Relaxed structures from a DFT study of interstitial Ar in CdS (F-43m)

They can include metastable forms and reference structures, such as a clean host or a free molecule. Learned potentials proposed many of the starting structures, and made any amorphous part.

A periodic cell (ArCd27S27), relaxed in r2SCAN:
55
Lattice="-8.8163 0 8.8163 0 8.8163 8.8163 -8.8163 8.8163 0" pbc="T T T"
Cd -2.937 2.935 0.011
Cd -5.884 5.882 0.009
Cd -2.933 0.011 2.937
Cd -5.879 2.943 2.939
Cd -0.009 2.936 2.939
Cd -8.807 5.883 2.934
Cd -5.882 8.809 2.935
S -4.408 4.407 4.409
S -7.343 7.337 4.407
S -10.29 10.285 4.41
Cd -8.819 8.815 5.826
Cd -5.882 0.015 5.886
Cd -8.809 2.936 5.881
Cd -2.939 2.945 5.878
Cd -5.879 5.883 5.88
Cd -0.011 5.884 5.887
Cd -2.935 8.812 5.881
Cd -11.64 5.995 5.993
Cd -6.001 11.635 5.999
S -7.341 4.399 7.343
S -4.403 7.336 7.345
S -13.224 10.287 7.345
S -10.288 13.221 7.346
S -10.215 7.404 7.42
S -7.415 10.203 7.42
Cd -8.816 0.005 8.818
Cd -5.88 2.938 8.809
Cd -8.816 5.821 8.818
Cd -2.933 5.883 8.809
Cd -11.808 8.817 8.817
Cd -5.822 8.815 8.819
Cd -8.816 11.804 8.818
S -7.416 7.406 10.219
S -10.217 10.207 10.22
S -13.22 13.221 10.214
S -10.289 4.398 10.294
S -13.227 7.336 10.29
S -16.163 10.281 10.288
S -4.405 10.284 10.296
S -7.343 13.221 10.292
S -10.283 16.16 10.287
Cd -11.637 11.645 11.628
Cd -5.994 6.004 11.656
Cd -11.753 5.884 11.755
Cd -8.816 8.818 11.809
S -10.287 7.338 13.23
S -13.225 10.208 13.224
S -7.341 10.286 13.229
S -16.239 13.216 13.236
Ar -13.226 13.224 13.227
S -10.211 13.218 13.22
S -13.222 16.238 13.232
S -10.284 10.28 16.166
S -13.23 13.215 16.242
S -16.165 16.161 16.168

A periodic cell (ArCd64S64), relaxed in r2SCAN:
129
Lattice="-11.755 0 11.755 0 11.755 11.755 -11.755 11.755 0" pbc="T T T"
Cd -0.001 0.001 0.001
Cd -2.94 2.94 0
Cd -5.866 5.864 0.029
Cd -8.83 8.828 0.029
Cd -2.939 0 2.939
Cd -5.865 2.937 2.939
Cd 0 2.94 2.94
Cd -8.817 5.877 2.94
Cd -2.938 5.865 2.939
Cd -11.756 8.828 2.938
Cd -5.878 8.816 2.94
Cd -8.829 11.755 2.938
S -4.409 4.407 4.41
S -7.347 7.344 4.408
S -10.284 10.281 4.41
S -13.224 13.222 4.402
Cd -5.864 0.029 5.865
Cd -8.816 2.94 5.878
Cd -2.938 2.938 5.865
Cd -11.754 5.877 5.877
Cd -5.878 5.878 5.878
Cd -0.029 5.865 5.866
Cd -14.664 8.828 5.865
Cd -8.816 8.815 5.879
Cd -2.94 8.816 5.878
Cd -11.756 11.755 5.865
Cd -5.878 11.754 5.877
Cd -8.829 14.665 5.865
S -7.347 4.405 7.348
S -10.286 7.344 7.347
S -4.408 7.344 7.348
S -13.208 10.292 7.345
S -7.347 10.283 7.347
S -16.154 13.238 7.346
S -10.295 13.205 7.345
S -13.241 16.151 7.346
Cd -8.83 0.031 8.832
Cd -11.757 2.939 8.829
Cd -5.878 2.94 8.817
Cd -14.666 5.865 8.828
Cd -8.816 5.878 8.816
Cd -2.941 5.877 8.817
Cd -11.754 8.816 8.816
Cd -5.879 8.815 8.816
Cd -0.031 8.829 8.831
Cd -14.663 11.785 8.788
Cd -8.817 11.754 8.817
Cd -2.939 11.757 8.829
Cd -11.787 14.661 8.788
Cd -5.867 14.666 8.827
Cd -17.508 8.941 8.943
Cd -8.946 17.505 8.944
S -10.285 4.407 10.286
S -13.209 7.342 10.294
S -7.347 7.344 10.287
S -10.284 10.28 10.284
S -4.41 10.282 10.285
S -19.104 13.24 10.297
S -13.225 13.22 10.299
S -7.345 13.206 10.295
S -16.165 16.162 10.285
S -13.242 19.101 10.297
S -16.077 10.367 10.373
S -10.372 16.072 10.373
Cd -8.829 2.939 11.758
Cd -11.757 5.866 11.756
Cd -5.877 5.877 11.754
Cd -14.662 8.786 11.787
Cd -8.816 8.817 11.754
Cd -2.939 8.829 11.757
Cd -11.75 11.748 11.751
Cd -17.662 11.785 11.787
Cd -5.866 11.756 11.755
Cd -14.699 14.697 11.75
Cd -8.788 14.661 11.787
Cd -11.787 17.66 11.787
S -13.225 4.399 13.225
S -16.154 7.342 13.241
S -10.295 7.343 13.209
S -19.104 10.292 13.241
S -13.224 10.294 13.226
S -7.345 10.293 13.208
S -22.047 13.222 13.226
S -16.151 13.22 13.225
S -10.298 13.22 13.226
S -4.402 13.222 13.225
S -13.224 16.147 13.225
S -19.104 16.153 13.21
S -7.345 16.151 13.242
S -16.154 19.101 13.209
S -10.296 19.101 13.241
S -13.225 22.045 13.225
Cd -8.829 5.866 14.666
Cd -11.786 8.786 14.664
Cd -5.865 8.829 14.664
Cd -14.7 11.749 14.7
Cd -8.787 11.785 14.664
Cd -17.662 14.662 14.662
Cd -11.75 14.697 14.699
Cd -14.662 17.66 14.662
S -10.372 10.368 16.079
S -16.077 16.073 16.077
S -19.102 19.102 16.068
S -13.241 7.342 16.155
S -16.165 10.28 16.166
S -19.104 13.205 16.154
S -13.225 13.221 16.152
S -7.345 13.238 16.155
S -22.045 16.157 16.16
S -10.284 16.161 16.166
S -13.208 19.101 16.154
S -16.158 22.042 16.159
Cd -8.943 8.948 17.515
Cd -17.507 17.51 17.498
Cd -11.787 11.787 17.662
Cd -14.663 14.662 17.661
S -13.241 10.293 19.105
S -16.155 13.206 19.104
S -10.295 13.239 19.105
S -19.103 16.066 19.1
S -13.208 16.152 19.104
S -22.137 19.099 19.107
Ar -19.103 19.099 19.103
S -16.068 19.099 19.099
S -19.101 22.135 19.106
S -13.225 13.222 22.048
S -16.16 16.157 22.044
S -22.046 22.043 22.047
S -19.105 19.097 22.138

A periodic cell (ArCd27S27), relaxed in HSE06:
55
Lattice="-8.8163 0 8.8163 0 8.8163 8.8163 -8.8163 8.8163 0" pbc="T T T"
Cd -2.933 2.932 0.015
Cd -5.888 5.887 0.015
Cd -2.929 0.017 2.932
Cd -5.876 2.944 2.941
Cd -0.013 2.932 2.934
Cd -8.803 5.887 2.93
Cd -5.885 8.806 2.933
S -4.407 4.405 4.41
S -7.343 7.337 4.409
S -10.289 10.284 4.412
Cd -8.818 8.815 5.833
Cd -5.887 0.021 5.891
Cd -8.806 2.933 5.885
Cd -2.941 2.945 5.877
Cd -5.878 5.882 5.879
Cd -0.016 5.889 5.892
Cd -2.932 8.808 5.884
Cd -11.65 5.99 5.985
Cd -5.994 11.647 5.992
S -7.342 4.4 7.344
S -4.405 7.337 7.345
S -13.222 10.286 7.346
S -10.289 13.217 7.347
S -10.225 7.394 7.411
S -7.404 10.214 7.41
Cd -8.817 0.006 8.818
Cd -5.885 2.935 8.806
Cd -8.815 5.827 8.819
Cd -2.929 5.889 8.804
Cd -11.803 8.817 8.816
Cd -5.829 8.815 8.82
Cd -8.816 11.798 8.817
S -7.405 7.395 10.231
S -10.226 10.216 10.229
S -13.219 13.22 10.199
S -10.289 4.4 10.294
S -13.225 7.337 10.291
S -16.164 10.277 10.286
S -4.408 10.283 10.294
S -7.343 13.217 10.291
S -10.281 16.162 10.285
Cd -11.645 11.654 11.636
Cd -5.984 5.995 11.661
Cd -11.755 5.882 11.756
Cd -8.816 8.818 11.804
S -10.288 7.337 13.228
S -13.224 10.195 13.225
S -7.341 10.284 13.226
S -16.253 13.217 13.236
Ar -13.225 13.222 13.227
S -10.198 13.218 13.22
S -13.223 16.25 13.231
S -10.284 10.278 16.167
S -16.165 16.162 16.17
S -13.23 13.215 16.254

A periodic cell (ArCd27S27), relaxed in DD-RSH-CAM:
55
Lattice="-8.8163 0 8.8163 0 8.8163 8.8163 -8.8163 8.8163 0" pbc="T T T"
Cd -2.933 2.932 0.015
Cd -5.888 5.886 0.015
Cd -2.929 0.017 2.932
Cd -5.876 2.944 2.941
Cd -0.013 2.932 2.934
Cd -8.802 5.887 2.93
Cd -5.885 8.806 2.933
S -4.407 4.405 4.41
S -7.343 7.338 4.41
S -10.289 10.284 4.413
Cd -8.818 8.815 5.836
Cd -5.887 0.021 5.891
Cd -8.805 2.933 5.885
Cd -2.941 2.945 5.877
Cd -5.878 5.881 5.879
Cd -0.016 5.889 5.892
Cd -2.932 8.808 5.884
Cd -11.656 5.983 5.979
Cd -5.987 11.653 5.985
S -7.342 4.401 7.344
S -4.406 7.338 7.345
S -13.222 10.287 7.347
S -10.289 13.216 7.348
S -10.229 7.391 7.407
S -7.4 10.218 7.407
Cd -8.817 0.006 8.818
Cd -5.885 2.934 8.806
Cd -8.815 5.829 8.819
Cd -2.929 5.888 8.804
Cd -11.8 8.816 8.816
Cd -5.831 8.814 8.82
Cd -8.816 11.795 8.817
S -7.401 7.392 10.234
S -10.23 10.22 10.233
S -13.219 13.221 10.202
S -10.289 4.401 10.293
S -13.225 7.337 10.29
S -16.164 10.278 10.286
S -4.409 10.283 10.293
S -7.343 13.216 10.29
S -10.281 16.162 10.285
Cd -11.651 11.659 11.643
Cd -5.978 5.988 11.666
Cd -11.755 5.881 11.756
Cd -8.816 8.817 11.801
S -10.288 7.337 13.227
S -13.224 10.197 13.225
S -7.342 10.284 13.226
S -16.25 13.218 13.236
Ar -13.225 13.222 13.227
S -10.201 13.218 13.22
S -13.223 16.247 13.231
S -10.284 10.279 16.167
S -16.165 16.162 16.17
S -13.23 13.216 16.252
